Simulation summary

ilmenite-type lithium tantalate (space group R-3) | hybrid DFT (HSE06) | calculated lowest direct band-gap energy E_dir 6.089 eV; vs experimental value: LiTaO3 (R3c): smallest direct gap = 4.9 eV (298 K)
monoclinic Cd2ZnMg2S2Te3 (space group Cm) | DFT-PBEsol (remark: doubtful) | average high-frequency dielectric constant 6.864 | n_avg (long-wavelength limit, mean over directions) 2.620
tetragonal Sr4AsBiO (space group I4mm), in the unit cell of Sr4PBiO | DFT (r2SCAN) | lowest optical-branch frequency at the BZ center (negative for an imaginary mode) 63.09 1/cm | average high-frequency dielectric constant 7.348 | n_avg (long-wavelength limit, mean over directions) 2.711
orthorhombic Cd3SSeTe (space group Imm2) | DFT (r2SCAN) (remark: without LO-TO splitting) | top zone-centre optical mode 243 1/cm
monoclinic indium monoselenide (space group Cm) | evGW@r²SCAN | calculated VBM–CBM gap 1.42 eV; vs experimental value: InSe (phase not stated): band gap = 1.3 eV (298 K, direct, bulk)
orthorhombic Pb2Sn2CGe3 (space group Pmm2) | DFT (r2SCAN) | lowest optical-branch frequency at the BZ center (negative for an imaginary mode) 33.46 1/cm
monoclinic ordered Sn0.5Si0.125Ge0.375 (space group Cm), +1% [001] uniaxial strain | DFT-PBEsol | E_strained − E_unstrained 0.673 meV atom⁻¹ | uniaxial stress (+ tensile, − compressive) 0.825 GPa
orthorhombic InSc6YN8 (space group Cmmm) | DFT-PBEsol | transverse acoustic velocity v_T in polycrystalline form 5.207 km s⁻¹ | θ_D^el 754.4 K
monoclinic Zn3V2Nb (space group C2/m), in the unit cell of NbV2Al3 | PET-OMAD-S (machine-learned potential) | lowest optical-branch frequency at the BZ center (negative for an imaginary mode) 120.4 1/cm
monoclinic Cu4V (space group C2/m) | DFT (LDA) (remark: not the ground state) | calculated VBM–CBM gap 0.00 eV
orthorhombic CuBiO4 (space group Cmmm), +0.5% isotropic strain within the (001) plane | PBEsol+DMFT | calculated VBM–CBM gap 0.00 eV
Rb4SiCN4 (space group C2/m) | DFT (r2SCAN) | cell volume per atom 22.9 A^3/atom
rhombohedral Mg2Cd2SeTe3 (space group R3m) | DFT-PBEsol | B_0 40 GPa
In2Ga2AlAs5 (space group Imm2) | DFT (r2SCAN) | largest normal-mode wavenumber at the simulation cell's Brillouin-zone center 347.0 1/cm
tetragonal Au4Rb6BrCl (space group I4/mmm) | BEEF-vdW | lowest optical-branch frequency at the BZ center (negative for an imaginary mode) 17.30 1/cm
orthorhombic perovskite yttrium indium oxide, under 6 GPa pressure | DFT-PBEsol (remark: without LO-TO splitting) | top zone-centre optical mode 638 1/cm; vs experimental value: YInO3 (P63cm) at ambient pressure: highest zone-centre phonon = 611 cm⁻¹ (powder, 295 K, Raman)
BaInAs (space group P3m1) | RPA@r²SCAN | E_form -0.82 eV atom⁻¹
tetragonal Ru2ZrHfSb2 (space group P-4m2), +1.2% [110] uniaxial strain | DFT (r2SCAN) (remark: without LO-TO splitting) | top zone-centre optical mode 203 1/cm
WNb (space group P21/m) | HSEsol | calculated VBM–CBM gap 0.00 eV
orthorhombic WRuO5 (space group Amm2) | hybrid DFT (HSE06) | average DOS within approximately ±0.2 eV of the Fermi level 0.161 states/eV per atom
tetragonal Sn2VTa (space group I4mm), under 2 GPa pressure | DFT-PBEsol | average DOS within approximately ±0.2 eV of the Fermi level 0.832 states/eV per atom | mean Fermi velocity ⟨v_F⟩ 3.196 10⁵ m/s
tetragonal GaAu2BaGe (space group I-4m2) | hybrid DFT (HSE06) (remark: doubtful: it includes the strain energy of another functional's geometry) | E_form -0.50 eV atom⁻¹
orthorhombic MnCu2GeS2Te2 (space group Fmm2) | HISS | cell volume per atom 23.3 A^3/atom
hexagonal NiRu5 (space group P-6m2) | AM05 | cell volume per atom 12.8 A^3/atom
orthorhombic Zr4Pt3HfN2 (space group Fmmm) | hybrid DFT (HSE06) (remark: without LO-TO splitting) | top zone-centre optical mode 776 1/cm
tetragonal W3Mo2Ta (space group P4/mmm) | optB88-vdW | calculated VBM–CBM gap 0.00 eV
trigonal Sn2Ge4SeTe5 (space group P3m1) | DFT (r2SCAN) | elastic tensor component C13 18.69 GPa | elastic tensor component C33 28.46 GPa | elastic tensor component C44 23.93 GPa | ν_H 0.220 | longitudinal sound velocity v_l (polycrystalline) 3.126 km s⁻¹ | transverse acoustic velocity v_T in polycrystalline form 1.873 km s⁻¹
Ca4PbTe5 (space group I4/mmm), at 0.5 GPa | AK13 | calculated lowest direct band-gap energy E_dir 1.873 eV
tetragonal Al6PdCa (space group P4/mmm), -0.8% isotropic strain within the (001) plane | HISS (remark: without LO-TO splitting) | top zone-centre optical mode 416 1/cm
rhombohedral GaZnPdBa (space group R3m) | DFT (LDA) (remark: doubtful: it includes the strain energy of another functional's geometry) | E_form -0.48 eV atom⁻¹
tetragonal NiRh4 (space group I4/m) | SG4 (remark: without LO-TO splitting) | top zone-centre optical mode 240 1/cm
orthorhombic indium monosulfide (space group Pnnm) | PET-OMat-S (machine-learned potential) | cell volume per atom 26.8 A^3/atom; vs experimental value: volume = 23.29 Å³/atom (diffraction)